At the PBEsol level, Zr2CdTe [Fm-3m] shows a heat of formation of -0.29 eV per atom.

According to r2SCAN, TiMoP4 [Cm] has a heat of formation of -0.68 eV per atom.

According to r2SCAN, Ni2Zn3 [P4/m] has a heat of formation of -0.21 eV per atom.

According to r²SCAN+rVV10, Lu4NH4 [R-3m] has a heat of formation of -0.95 eV per atom.

At the r2SCAN level, SrTh2N2F4 [P-3m1] shows a heat of formation of -3.50 eV per atom.

According to r²SCAN+rVV10, AuBr2F [C2/m] has a heat of formation of -0.41 eV per atom.

According to PBEsol, Ca2AlNbO6 [R-3] has a heat of formation of -3.08 eV per atom.

At the PBE level, TiVGa [Cmcm] shows a heat of formation of -0.28 eV per atom.

According to rev-vdW-DF2, InTeI [P2_1/c] has a heat of formation of -0.39 eV per atom.

According to PBEsol, YRh5 [P6/mmm] has a heat of formation of -0.26 eV per atom.

At the r2SCAN level, YC4 [Cmcm] shows a heat of formation of -0.16 eV per atom.

At the r2SCAN level, Cs2NaAuS2 [C2/m] shows a heat of formation of -1.03 eV per atom.

At the HSE06 level, Sc(CN2)F [Pmmm] shows a heat of formation of -1.67 eV per atom.

At the r²SCAN+rVV10 level, Cs2WCl6 [I4/mmm] shows a heat of formation of -1.78 eV per atom. When Cs2WCl6 (Fm-3m) is measured, the formation enthalpy is -1446 kJ/mol (298 K, combustion calorimetry).

At the r²SCAN+rVV10 level, K2PtBr4 [P4/mmm] shows a heat of formation of -1.27 eV per atom. In experiments on K2PtBr4 (P4/mmm), the formation enthalpy is -915.2 kJ/mol (298.15 K, National Bureau of Standards selected thermochemical value).

At the r2SCAN level, ThCu2P2 [Pnma] shows a heat of formation of -0.90 eV per atom.

According to PBE, C15 HfZn2 has a heat of formation of -0.22 eV per atom.

According to r²SCAN+rVV10, SrTa2Cl12 [I-42d] has a heat of formation of -1.87 eV per atom.

According to r2SCAN, In3AsSe3 [Pmm2] has a heat of formation of -0.59 eV per atom.

At the LDA level, Be2C [Fm-3m] shows a heat of formation of -0.30 eV per atom. As measured, it has a formation enthalpy of -27.06 kcal/mol (298 K).

According to r2SCAN, Lu3MnPd8Sn4 [Pm-3m] has a heat of formation of -0.79 eV per atom.

According to r²SCAN+rVV10, HgV2O6 [P-1] has a heat of formation of -2.07 eV per atom.

According to r2SCAN, Y4Sn3 [I-43d] has a heat of formation of -0.89 eV per atom.

According to r2SCAN, La2ZnSiO6 [R-3] has a heat of formation of -3.12 eV per atom.

At the r2SCAN level, MgZr2CN2 [P-3m1] shows a heat of formation of -1.36 eV per atom.

According to r²SCAN+rVV10, ordered Cs0.5K0.5Br [Fm-3m] has a heat of formation of -1.97 eV per atom.

According to r²SCAN+rVV10, CaHg5TlF [P4/nmm] has a heat of formation of -0.91 eV per atom.

According to r²SCAN+rVV10, La2Ni2I [P-6m2] has a heat of formation of -0.77 eV per atom.

According to r2SCAN, TlSCN [Pbcm] has a heat of formation of -0.01 eV per atom. As measured, it has a formation enthalpy of 6.8 kcal/mol (single crystal, 298 K).

According to r2SCAN, LiCuGa [P63/mmc] has a heat of formation of -0.23 eV per atom.

According to r²SCAN+rVV10, RbP4O6Br [P6/mmm] has a heat of formation of -1.71 eV per atom.

At the r²SCAN+rVV10 level, CdIBr [C2/m] shows a heat of formation of -0.81 eV per atom.